Computed values

Task: estimate the HSEsol result for MgAg2SnTe4 [I-42m].
Answer: calculated band gap 0.73 eV

Q: What does vdW-DF3-opt2 give for Pt₃V₂ [I4/mmm, no. 139]?
A: The average volume per atom is 14.3 Å³/atom.

Q: What does M06-SX give for PtMoNb₂ [P4/mmm, no. 123] (in the unit cell of Nb₂MoCu)?
A: The calculated band gap is 0.00 eV.

Q: What does HSE06 give for CuMn2InS4 [I-42m] (on the lattice of CuMn2InSe4)?
A: The calculated band gap is 2.03 eV.

Task: estimate the PET-OMAD-S (machine-learned potential) result for Sc2ZnAl [P4/mmm].
Answer: lowest q = 0 optical phonon frequency ν_opt (minus sign if imaginary) 159.9 cm⁻¹

Task: estimate the r2SCAN result for Al₃MnTiZrHf [P3m1, no. 156] (remark: doubtful).
Answer: average volume per atom 17.5 Å³/atom

Task: estimate the r2SCAN result for rhombohedral lanthanum aluminate.
Answer: lowest q = 0 optical phonon frequency ν_opt (minus sign if imaginary) 30.37 cm⁻¹, average lattice thermal conductivity at 300 K 10.53 W/(m·K), lattice thermal conductivity perpendicular to the c axis at 300 K 9.774 W/(m·K), c-axis phonon thermal conductivity κph at T = 300 K 12.03 W/(m·K) and orientation-averaged phonon thermal conductivity at 300 K for isotopically pure material 10.54 W/(m·K)
Experimentally, LaAlO3 (R-3c) has a thermal conductivity of 0.32 W/(cm K) (single crystal, substrate at superconducting YBCO bolometer operating temperature) and a thermal conductivity of 9 W/(m K) (295 K).

Task: estimate the HSE06 result for MnP-type nickel monosilicide ((001) biaxial strain, ε = +3%).
Answer: average volume per atom 12.2 Å³/atom
In experiments on unstrained NiSi (Pnma), the volume is 12.09 Å³/atom (diffraction).

Task: estimate the PBEsol result for Nb₂TaCN₂ [Cm, no. 8].
Answer: lowest q = 0 optical phonon frequency ν_opt (minus sign if imaginary) 179.5 cm⁻¹, electron-phonon coupling constant λ 0.299 and electronic mean free path ℓ at 300 K 6.533 nm

Q: What does HSEsol give for ZrPtRuZn [F-43m]?
A: The lowest q = 0 optical phonon frequency ν_opt (minus sign if imaginary) is 167.3 cm⁻¹.

Q: What does PET-MAD-S 1.6 (machine-learned potential) give for cubic Hf3N4 [I-43d] (-1.5% uniaxial strain along [110])?
A: The lowest q = 0 optical phonon frequency ν_opt (minus sign if imaginary) is 85.04 cm⁻¹.

Q: What does BEEF-vdW give for Mn2FePb [P4/mmm]?
A: The average volume per atom is 15.7 Å³/atom.